Simulation summary

At the PBE0@PBE level, a (100)-oriented surface of monoclinic Ga2O3 (18.2 Å thick film) shows a calculated minimum direct band gap of 4.409 eV. Experiment gives bulk Ga2O3 (β, C2/m) a smallest direct gap of 4.9 eV (ARPES).
At the HSE06@PBE level, the (100) surface of RbAuI3 (space group C2/m) (11.7 Å film) shows a calculated minimum direct band gap of 1.387 eV.
At the PBE level, the (11-20) surface of Al2NP (space group P3m1) (3.5 Å film) shows a calculated minimum direct band gap of 2.698 eV.
According to HSE06@PBE, a (110)-oriented surface of zinc-blende CdSe (4.3 Å thick film) has a calculated minimum direct band gap of 2.668 eV. In the lab, bulk CdSe (zincblende, F-43m) shows a band gap of 1.7 eV (300 K).
At the HSE06@PBE level, a (110)-oriented surface of zinc-blende SnC (space group F-43m, No. 216) (H-terminated 5.3 Å slab) shows a calculated minimum direct band gap of 3.326 eV.
At the PBEsol level, the (010) surface of ZnSnAsP (space group Cc) (8.1 Å film) shows a calculated minimum direct band gap of 0.967 eV.
According to LDA, Sn2SSe (space group Pmc21, No. 26) has a calculated minimum direct band gap of 0.762 eV.
At the r²SCAN level, InGa3P4 (space group P3m1, No. 156) shows a calculated minimum direct band gap of 1.165 eV.
At the HSEsol level, a (11-20)-oriented surface of Cd2SeTe (space group P3m1, No. 156) (9.1 Å thick film) shows a calculated minimum direct band gap of 2.196 eV.
According to PBE, MgO has a calculated minimum direct band gap of 4.512 eV. When it is measured, the band gap is 7.7 eV (rock salt).
At the HSE06@PBE level, a 2D slab of Ge4S2SeTe (space group Cm, No. 8) (1-layer) shows a calculated minimum direct band gap of 1.423 eV.
According to HSE06@PBE, a (001)-oriented surface of LiAlO2 (space group P41212, No. 92) (4.7 Å thick film) has a calculated minimum direct band gap of 5.115 eV.
According to PBE, a (100)-oriented surface of Li2GeO3 (space group Cmc21, No. 36) (9.6 Å thick film) has a calculated minimum direct band gap of 3.865 eV. Experimentally, bulk Li2GeO3 (Cmc21) has an optical gap of 6.0 eV.
At the HSE06 level, a (11-20)-oriented surface of PbAl2HfO6 (space group P-3m1, No. 164) (3.5 Å thick film) shows a calculated minimum direct band gap of 3.799 eV.
According to HSEsol, a (111)-oriented surface of Si (H-terminated 12.6 Å slab) has a calculated minimum direct band gap of 2.383 eV. Experimentally, bulk Si (diamond, Fd-3m) has a smallest direct gap of 3.4 eV (approximate).
According to HSE06@PBE, a (101)-oriented surface of CdIn2Se4 (space group I-42m, No. 121) (15.9 Å thick film) has a calculated minimum direct band gap of 1.596 eV. When bulk CdIn2Se4 (β) is measured, the smallest direct gap is 1.49 eV (300 K, absorption).
At the LDA level, a 2D slab of SnGeS2 (space group P21/m, No. 11) (2-layer) shows a calculated minimum direct band gap of 1.078 eV.
According to HSE06@PBE, a (11-20)-oriented surface of MgCdSe2 (space group P3m1, No. 156) (4.3 Å thick film) has a calculated minimum direct band gap of 3.414 eV.
According to HSE06@PBE, a 2D slab of HfSSe (space group C2/m, No. 12) (2-layer) has a calculated minimum direct band gap of 1.386 eV.
At the PBE+D3(BJ) level, a 2D slab of hexagonal GaTe (3-layer) shows a calculated minimum direct band gap of 1.064 eV. As measured, GaTe (P63/mmc) has a smallest direct gap of 1.45 eV (film, optical transmission).
According to r2SCAN+D3(BJ), BiSbSeTe2 (space group R3m, No. 160) has a calculated minimum direct band gap of 0.184 eV.
At the PBEsol level, the (110) surface of LaH3 (space group Fm-3m) (7.8 Å film) shows a calculated minimum direct band gap of 0.899 eV. When bulk LaH3 (Fm-3m) is measured, the optical gap is 1.87 eV.
At the MS2 level, GaAlO3 (space group R-3, No. 148) shows a calculated minimum direct band gap of 4.505 eV. As measured, GaAlO3 (alloy, R-3c) has a band gap of 6.45 eV (film, XPS energy-loss onset).
At the HSE06@PBE level, a film with its surfaces parallel to the (110) planes of PbSe (thickness ~13 Å, Ge replacing the outermost Pb atoms) shows a calculated minimum direct band gap of 1.033 eV.
According to r2SCAN+D4, a 2D slab of Bi2Sb4Se6Te3 (space group C2/m, No. 12) (2-layer) has a calculated minimum direct band gap of 0.702 eV.
At the HSE06@PBE level, a sheet of SnGeSeTe (space group P21/m) (1 layer) shows a calculated minimum direct band gap of 1.313 eV.
According to HSE06@PBE, a (010)-oriented surface of InGa2N3 (space group Cm, No. 8) (5.0 Å thick film) has a calculated minimum direct band gap of 1.616 eV.
At the HSE06@PBE level, the (100) surface of CsCNS (space group Pnma) (4.0 Å film) shows a calculated minimum direct band gap of 5.182 eV.
At the PBEsol level, a (11-20)-oriented surface of InN (3.6 Å thick film) shows a calculated minimum direct band gap of 1.292 eV. In experiments on bulk InN (P63mc), the band gap is 0.68 eV (300 K, direct).
At the HSE06@PBE level, a (11-20)-oriented surface of MgZnSe2 (space group R3m, No. 160) (4.1 Å thick film) shows a calculated minimum direct band gap of 3.682 eV.
At the HSE06@PBE level, a (010)-oriented surface of SnHfS3 (space group Pnma, No. 62) (5.5 Å thick film) shows a calculated minimum direct band gap of 2.462 eV.
According to GLLB-SC, SnGeSi4 (space group Imm2, No. 44) has a calculated minimum direct band gap of 0.609 eV.